Simulation summary

1. SnHg4SeTe4 (I4/mmm, No. 139): DFT (PBEsol) V/N 27 A^3/atom
2. TaRu8 intermetallic (I4/mmm, No. 139), uniaxial strain ε = -0.5% along [001]: DFT (PBEsol) V/N 14 A^3/atom
3. barium dititanate (BaTi2O5) (Pnma, No. 62): MACE-MPA-0 (machine-learned potential) V/N 14 A^3/atom; vs measured: BaTi2O5 (C2): volume = 12.70 Å³/atom (293 K, diffraction)
4. Al4SbAs3 (Amm2, No. 38): GFN1-xTB (tight binding) V/N 23 A^3/atom
5. gold manganese selenide Au4MnSe4 (I-42m, No. 121): DFT (PBEsol) V/N 23 A^3/atom
6. AgSn2InTe4 (P2/m), +3% biaxial strain in the (100) plane: DFT (PBEsol) V/N 29 A^3/atom
7. barium manganese aluminum oxide Ba2MnAl2O6 (R-3m, No. 166): r2SCAN+rVV10 V/N 15 A^3/atom
8. Co2Pt3Ni3 intermetallic (Pm, No. 6): DFT (r2SCAN) V/N 13 A^3/atom